Pt was studied in DFT (PBEsol), where its volume per atom equals 15.0 Å³/atom. Experiment gives it a volume of 15.09 Å³/atom (diffraction).
Ag2Au [No. 194] (at 6 GPa) was studied in EAM (force field), where its volume per atom equals 16.6 Å³/atom.
Within GFN1-xTB (tight binding), SnGe [Imm2] is found to have a volume per atom of 28.2 Å³/atom.
Within r2SCAN meta-GGA, In6SbAs5 [No. 156] is found to have a volume per atom of 29.6 Å³/atom.
Within rev-vdW-DF2, SnBr4 [No. 14] (at 6 GPa) is found to have a volume per atom of 27.0 Å³/atom. In experiments on SnBr4 (P21/c) at ambient pressure, the volume is 38.96 Å³/atom (diffraction).
Within DFT (PBEsol), Cd2TiSnO6 [No. 146] (biaxially strained by +0.8% in the (0001) plane) is found to have a volume per atom of 12.5 Å³/atom.
HfNbVTiO8 [No. 47] was studied in DFT (PBEsol), where its volume per atom equals 11.1 Å³/atom.
Within MACE-MPA-0 (machine-learned potential), Hf3N2O3 [No. 63] is found to have a volume per atom of 14.2 Å³/atom.
Within r2SCAN meta-GGA, Ga2ScAlO6 [No. 1] (biaxially strained by +1% in the (100) plane) is found to have a volume per atom of 10.9 Å³/atom.
HgTe [No. 181] was studied in DFT (PBE), where its volume per atom equals 32.9 Å³/atom. Experimentally, HgTe (F-43m) has a volume of 34.01 Å³/atom (diffraction).
Within DFT-LDA, ordered InSe0.75S0.25 [No. 156] is found to have a volume per atom of 27.6 Å³/atom.
Within DFT (PBE), wurtzite AlP is found to have a volume per atom of 20.9 Å³/atom.
Within DFT (PBE), LaYH2O4 [No. 6] is found to have a volume per atom of 12.4 Å³/atom.
InSn [Cmme] was studied in PET-MAD-S 1.6 (machine-learned potential), where its volume per atom equals 26.7 Å³/atom.
Within DFT (PBE), NbWO5 [No. 107] (at 8 GPa) is found to have a volume per atom of 17.6 Å³/atom.
Within DFT (PBE), Co3Ni2Si10 [No. 166] is found to have a volume per atom of 13.0 Å³/atom.